PBE+D3(BJ) predicts that arsenic incorporated on the oxygen sublattice (next to 3 W) in WVO4 [P-6m2] (1 in 16) has a lattice constant a of 2.813 Å, a c of 10.20 Å, a doped-site bond distance d_avg, averaged over the 3 nearest neighbours of 2.562 Å and a per-atom volume change ΔV/V_0 of 5.850 %.
DFT (PBE) gives O substituting for Cl in Cu3TeS3Cl [R3m] (under +0.8% of biaxial strain in the (0001) plane, 1 in 4) a lattice constant a of 7.497 Å, a c of 10.02 Å, a doped-site bond distance d_avg, averaged over the 3 nearest neighbours of 1.983 Å and a per-atom volume change ΔV/V_0 of -2.355 %.
DFT (PBE) gives Zr3Ge3N8 [C2] a lattice constant a of 9.752 Å, a unit cell dimension b of 7.583 Å and a c of 6.843 Å.
DFT (PBEsol) gives phosphorus incorporated on the germanium sublattice in SnGe [R-3m] (25% P) a lattice constant a of 4.382 Å, a c of 20.42 Å, a doped-site bond distance d_avg, averaged over the 4 nearest neighbours of 2.542 Å and a per-atom volume change ΔV/V_0 of -0.964 %.
r2SCAN meta-GGA gives tin incorporated on the niobium sublattice in Nb2O5 [Pbam] (1 in 8) a lattice constant a of 5.650 Å, a unit cell dimension b of 12.26 Å, a c of 3.579 Å, a doped-site bond distance d_avg, averaged over the 5 nearest neighbours of 2.001 Å and a per-atom volume change ΔV/V_0 of 2.920 %.
PBE+D3(BJ) gives Ga4TeSe2S [P2/m] a lattice constant a of 6.580 Å, a unit cell dimension b of 3.822 Å, a c of 16.07 Å, a density of 4.903 g/cm^3, an average distance from each atom to its closest neighbor of 2.460 Å and a cell angle beta (conventional cell) of 90.69 degrees.
r2SCAN meta-GGA gives Se substituting for P in Mg3P2 [Pn-3m] (25% Se) a lattice constant a of 6.048 Å, a doped-site bond distance d_avg, averaged over the 6 nearest neighbours of 2.804 Å and a per-atom volume change ΔV/V_0 of 2.681 %.
r2SCAN meta-GGA predicts that K6Si2O7 [P21/c] has a lattice constant a of 6.443 Å, a unit cell dimension b of 8.879 Å and a c of 10.86 Å.
DFT (PBE) gives Co substituting for Si (site 4 of 6) in SiGe [Cm] (16.7% Co) a lattice constant a of 16.82 Å, a unit cell dimension b of 3.983 Å, a c of 7.905 Å, a doped-site bond distance d_avg, averaged over the 4 nearest neighbours of 2.271 Å and a per-atom volume change ΔV/V_0 of -2.788 %.
DFT-LDA gives phosphorus incorporated on the oxygen sublattice (5-fold site) in ZrGeO4 [F222] (under +1.5% of biaxial strain in the (110) plane (on the ordered crystal's own axes), 5% P) a lattice constant a of 5.399 Å, a unit cell dimension b of 5.437 Å, a c of 10.35 Å, a doped-site bond distance d_avg, averaged over the 5 nearest neighbours of 2.471 Å and a per-atom volume change ΔV/V_0 of 2.963 %.
rev-vdW-DF2 predicts that aluminum incorporated on the hafnium sublattice in TiHfSe4 [P-3m1] (1 in 4) has a lattice constant a of 3.616 Å, a c of 12.08 Å, a doped-site bond distance d_avg, averaged over the 6 nearest neighbours of 2.582 Å and a per-atom volume change ΔV/V_0 of -1.263 %.
DFT (PBE) predicts that TiWAl4 [I-4m2] has a lattice constant a of 3.943 Å and a c of 23.99 Å.
DFT (PBE) gives nitrogen incorporated on the oxygen sublattice (next to 1 Ir and 2 Ti) in TiIrO4 [Pmmm] (1 in 16) a lattice constant a of 3.090 Å, a unit cell dimension b of 6.466 Å, a c of 6.546 Å, a doped-site bond distance d_avg, averaged over the 3 nearest neighbours of 1.996 Å and a per-atom volume change ΔV/V_0 of 0.342 %.
rev-vdW-DF2 predicts that scandium incorporated on the tungsten sublattice in WTaTe4 [P-6m2] (25% Sc) has a lattice constant a of 3.642 Å, a c of 13.91 Å, a doped-site bond distance d_avg, averaged over the 6 nearest neighbours of 2.864 Å and a per-atom volume change ΔV/V_0 of 1.740 %.
PBE+D3(BJ) gives indium incorporated on the tin sublattice in ZrTi2SnTe8 [P2/m] (1 in 4) a lattice constant a of 6.379 Å, a unit cell dimension b of 7.798 Å, a c of 6.759 Å, a doped-site bond distance d_avg, averaged over the 6 nearest neighbours of 2.962 Å and a per-atom volume change ΔV/V_0 of -0.226 %.
Experimentally, CoGe (Ni3Sn4 type, C2/m) has a density of 8.24 g/cm³ (pycnometric). DFT (PBEsol) predicts that CoGe [Pm-3m] has a lattice constant a of 2.883 Å, a density of 9.120 g/cm^3, an average distance from each atom to its closest neighbor of 2.496 Å and a closest atom–atom distance of 2.496 Å.
PBE+D3(BJ) predicts that P substituting for Te (site 1 of 2) in In4Te2SeS [P3m1] (under -1% of biaxial strain in the (0001) plane (on the ordered crystal's own axes), 1 in 8) has a lattice constant a of 4.097 Å, a c of 16.67 Å, a doped-site bond distance d_avg, averaged over the 3 nearest neighbours of 2.519 Å and a per-atom volume change ΔV/V_0 of -1.891 %.
As measured, CaSO4 (Cmcm) has a = 6.998, b = 6.245, c = 7.006 Å (diffraction, on the paper's own axes). DFT (PBEsol) gives anhydrite (CaSO4) [Cmcm] a lattice constant a of 6.994 Å, a unit cell dimension b of 6.183 Å and a c of 7.003 Å.
Measurements on Ru2FeSn (Fm-3m) find a = 6.202 Å (diffraction). DFT (PBEsol) gives Ru2FeSn [Fm-3m] a lattice constant a of 6.149 Å, a density of 10.76 g/cm^3, an average distance from each atom to its closest neighbor of 2.663 Å and a closest atom–atom distance of 2.663 Å.
DFT (PBEsol) predicts that silicon incorporated on the phosphorus sublattice in 3C-GaP (1 in 16) has a lattice constant a of 5.444 Å, a doped-site bond distance d_avg, averaged over the 4 nearest neighbours of 2.363 Å and a per-atom volume change ΔV/V_0 of 0.494 %.
DFT (PBE) predicts that KRbAl2Ge2O8 [P3] has a lattice constant a of 5.356 Å and a c of 9.142 Å.
DFT (PBEsol) predicts that ZrNbC2 [R-3m] has a lattice constant a of 3.211 Å, a c of 15.79 Å, a density of 7.354 g/cm^3, an average distance from each atom to its closest neighbor of 2.256 Å and a closest atom–atom distance of 2.238 Å.
DFT (PBE) predicts that zirconium incorporated on the tantalum sublattice in TaP [P-6m2] (under -1.2% of biaxial strain in the (0001) plane, 1 in 18) has a lattice constant a of 3.281 Å, a c of 3.382 Å, a doped-site bond distance d_avg, averaged over the 6 nearest neighbours of 2.579 Å and a per-atom volume change ΔV/V_0 of 0.463 %.
r2SCAN meta-GGA gives tin incorporated on the zinc sublattice in Li3Zn [Fm-3m] (1 in 8) (remark: doubtful) a lattice constant a of 6.383 Å, a doped-site bond distance d_avg, averaged over the 8 nearest neighbours of 2.811 Å and a per-atom volume change ΔV/V_0 of 1.596 %.
DFT (PBEsol) predicts that a 2D form of Ge4Se3Te (remark: doubtful: the k-mesh, or the interpolation on it, may be too coarse) has a lattice constant a of 8.002 Å, a unit cell dimension b of 8.245 Å and a thickness between the outermost atoms of 2.899 Å.
DFT (PBE) predicts that P substituting for C in Si2CGe [R3m] (1 in 7) has a lattice constant a of 3.568 Å and a doped-site bond distance d_avg, averaged over the 4 nearest neighbours of 2.409 Å.
As measured, LiTaO3 (R3c) has a = 5.153, c = 13.78 Å (rhombohedral perovskite) and a density of 7.45 g/cm³ (3m, single crystal). DFT (PBEsol) gives LiNbO3-type LiTaO3 a lattice constant a of 5.139 Å, a c of 13.77 Å, a density of 7.463 g/cm^3, an average distance from each atom to its closest neighbor of 1.944 Å and a closest atom–atom distance of 1.922 Å.
DFT (PBEsol) gives FeCoP [Pnma] a lattice constant a of 5.597 Å, a unit cell dimension b of 3.482 Å, a c of 6.446 Å, a density of 7.707 g/cm^3, an average distance from each atom to its closest neighbor of 2.154 Å and a closest atom–atom distance of 2.120 Å.
DFT (PBEsol) predicts that Ni3O4 [I41/amd] (remark: doubtful) has a lattice constant a of 5.678 Å and a c of 8.026 Å.
Experimentally, LiAlGe (F-43m) has a = 5.977 Å (MgAgAs type). r2SCAN meta-GGA gives half-Heusler LiAlGe a lattice constant a of 5.961 Å.
DFT (PBE) predicts that cobalt incorporated on the copper sublattice (12-fold site) in Cu2Sb [P4/nmm] (under -1.5% of biaxial strain in the (001) plane, 1 in 16) has a lattice constant a of 3.972 Å, a c of 6.195 Å, a doped-site bond distance d_avg, averaged over the 12 nearest neighbours of 2.688 Å and a per-atom volume change ΔV/V_0 of -0.683 %.
DFT-LDA predicts that silicon incorporated on the indium sublattice (site 1 of 2) in InAl2N3 [Cm] (25% Si) has a lattice constant a of 11.73 Å, a unit cell dimension b of 3.181 Å, a c of 7.573 Å, a doped-site bond distance d_avg, averaged over the 4 nearest neighbours of 1.791 Å and a per-atom volume change ΔV/V_0 of -3.098 %.